Computed values

formula & symmetry & case & method & remark & result & experimental value \\
\hline
vanadium phosphide VP₄ & - & (001)-oriented slab, thickness ~8 Å, As replacing the outermost P atoms & r²SCAN & - & average DOS within approximately ±0.2 eV of the Fermi level 0.435 states/eV per atom & - \\
Fe2Co & I4/mmm & (110) surface, 5.9 Å film & HSE12s & - & theoretical band gap 0.00 eV & - \\
intermetallic Ta₂Pd & Fmmm & (010) slab, thickness t = 12.8 Å & HSE & - & theoretical band gap 0.00 eV & - \\
Sc₂ZrTaNi₈Ga₄ & Imm2 & - & GGA-PBEsol & - & average DOS within approximately ±0.4 eV of the Fermi level 0.617 states/eV per atom; G_Hill 64.30 GPa; Hill-averaged Young's modulus 169.9 GPa; maximum zone-centre vibrational frequency of the computational cell 284.3 1/cm; ΔH_mix relative to ScZrNi₄Ga₂ (P-6m2) and ScTaNi₄Ga₂ (P-6m2) 0.472 meV per atom; Poisson's ratio (Hill) 0.321 & - \\
zirconium oxide Zr₃O & R-3c & (10-10) slab, thickness t = 8.1 Å & r²SCAN+rVV10 & doubtful: it includes the strain energy of another functional's geometry & surface energy σ 2.17 J/m² & - \\
intermetallic U₂RuGa₈ & P4/mmm & In_Ga center (site 2 of 3), with 6.25% indium & GGA-PBEsol & not the ground state & average DOS within approximately ±0.4 eV of the Fermi level 1.196 states/eV per atom; spin polarization near the Fermi level 37.06 %; maximum site-projected spin moment 1.515 μ_B & - \\
TlCO₂H & - & (001)-oriented slab, thickness t ≈ 9 Å & HISS & - & VBM depth below vacuum 7.37 eV & - \\
V3SiC & Cmcm & P substituting for C, 1 in 6 & MS-B86bl & doubtful: it includes the strain energy of another functional's geometry & ΔE_sub 1.75 eV & - \\
intermetallic Sc₂Pt₇RhIn₆ & Pm & - & GGA-PBEsol & - & E_f -0.65 eV atom⁻¹ & - \\
zirconium titanium palladium telluride Zr₂TiPdTe₈ & Pm & - & HSE & - & theoretical band gap 0.00 eV & - \\
intermetallic Mg₃HfPd₄ & P4/mmm & (110) slab, thickness t = 4.6 Å & GGA-PBEsol & - & average DOS within approximately ±0.2 eV of the Fermi level 0.516 states/eV per atom & - \\
silver vanadium oxide AgVO₃ & P1 & - & SCAN0 & - & theoretical maximum gap around the Fermi energy 3.729 eV; theoretical HOMO-LUMO gap 3.729 eV & - \\
barium vanadium ruthenium oxide BaVRuO₆ & P312 & (11-20) slab, thickness t = 5.1 Å & r²SCAN+D3(BJ)-ATM & not the ground state & maximum site-projected spin moment 0.454 μ_B & - \\
lanthanum cobalt arsenide LaCoAs₂ & P4/nmm & - & HSEsol & - & magnetic moment per atom 0.19 Bohr magnetons per atom & - \\
LiYW2O8 & P2/c & neutral W-on-Y antisite, 48-atom cell & HSE & doubtful: differences from other cells or methods may come from unequal k-meshes, smearings or other settings & maximum site-projected spin moment 1.458 μ_B & - \\
PdF3 & P321 & (10-10) surface, 6.3 Å film & r²SCAN & - & surface energy σ 0.39 J/m² & - \\
sodium molybdenum thallium fluoride NaMoTl₂F₆ & Fm-3m & - & GGA-PBEsol & - & unit-cell parameter a 8.584 Å & a = 8.649 Å (diffraction) \\
zinc tantalum vanadium oxide ZnTaVO₆ & Cm & - & PBEsol+U & - & direction-averaged hole mass m_h (harmonic mean) 1.664 m0 & - \\
intermetallic NbPt₈ & I4/mmm & (001) slab, thickness t = 3.9 Å & GGA-PBEsol & - & surface energy σ 2.43 J/m² & - \\
AgF₂H & R-3m & (11-20) slab, thickness t = 9.2 Å & r²SCAN & - & theoretical band gap 2.22 eV & - \\
NaLuPo2 & R-3m & (11-20) surface, 8.8 Å film & optPBE-vdW & - & CBM depth below vacuum 3.56 eV & - \\
intermetallic Nb₂PtNi & P4/mmm & - & GGA-PBEsol & - & average DOS within approximately ±0.4 eV of the Fermi level 0.728 states/eV per atom & - \\
ordered Zn₀.₈Hg₀.₂Se₀.₂Te₀.₈ & P1 & - & r²SCAN & - & direction-averaged hole mass m_h (harmonic mean) 0.204 m0; ΔH_mix relative to Zn₅SeTe₄ (I-4) and Hg₅SeTe₄ (I-4) 4.630 meV per atom & - \\
hafnium nickel silicide HfNi₂Si₂ & I4/mmm & - & optPBE-vdW & - & average DOS within approximately ±0.4 eV of the Fermi level 0.570 states/eV per atom & - \\